Simulation summary

Q: What does GGA-PBEsol give for LaMgBiSb (#129)?
A: The calculated band-gap energy is 0.00 eV.

Task: estimate the PBE0 result for Ca2ZrTiO6 (P4/mmm).
Answer: calculated band-gap energy 4.74 eV

Task: estimate the MS2 result for lutetium pyrosilicate (#227) (ε_[110] = -1%, uniaxial).
Answer: calculated band-gap energy 5.43 eV
Experiment gives unstrained Lu2Si2O7 (C2/m) an optical gap of 7.15 eV (10 K, exciton peak in synchrotron VUV luminescence excitation).

Task: estimate the HSE result for In2SbI (P63mc) (-1% biaxial strain in the (0001) plane).
Answer: calculated band-gap energy 0.67 eV